Computed values

At the vdW-DF-C09 level, wurtzite GaP (P63mc) (-1.2% uniaxial strain along [11-20]) shows a mean atomic volume of 20.5 Å^3/atom. In the lab, unstrained GaP (F-43m) shows a volume of 20.24 Å³/atom (diffraction). According to GGA-PBEsol, tetragonal ZnCdAl (P4mm, no. 99) ([110] axis strained uniaxially by -1%) has a mean atomic volume of 18.0 Å^3/atom. At the r2SCAN+rVV10 level, triclinic WMoTeSe3 (P1, no. 1) shows a mean atomic volume of 22.0 Å^3/atom. At the PW91 level, Na2Te (Fm-3m) shows a mean atomic volume of 32.8 Å^3/atom. Experimentally, it has a volume of 32.60 Å³/atom (diffraction). According to DFT-LDA, zinc-blende CdSe (F-43m, no. 216) has a mean atomic volume of 27.2 Å^3/atom. Experiment gives CdSe (P63mc) a volume of 28.05 Å³/atom (diffraction). At the vdW-DF-cx level, hexagonal WN (P6_3mc, no. 186) shows a mean atomic volume of 11.6 Å^3/atom. Experiment gives WN (P-6m2) a volume of 10.23 Å³/atom (diffraction). At the rev-vdW-DF2 level, matlockite-type SrFCl (P4/nmm) shows a mean atomic volume of 19.9 Å^3/atom. As measured, SrFCl (P4/nmm) has a volume of 19.74 Å³/atom (diffraction). According to PBE+D3(BJ), monoclinic CuC5N3H4S (P2_1, no. 4) ((001) biaxial strain, ε = +1%) has a mean atomic volume of 11.5 Å^3/atom. In experiments on unstrained CuC5N3H4S (P21), the volume is 12.08 Å³/atom (293 K, diffraction). According to MEAM (force field), Cu3Au-type MnNi3 ((111) biaxial strain, ε = -0.5%) has a mean atomic volume of 11.2 Å^3/atom. In the lab, unstrained MnNi3 (Pm-3m) shows a volume of 11.60 Å³/atom (diffraction). At the GGA-PBE level, Sn5ZnSSe5 (Pm) shows a mean atomic volume of 29.4 Å^3/atom. According to DFT-LDA, tetragonal In5Sb4Bi (I-4m2, no. 119) has a mean atomic volume of 34.6 Å^3/atom. At the DFT-LDA level, trigonal PbGe3 (P3m1, no. 156) shows a mean atomic volume of 25.4 Å^3/atom.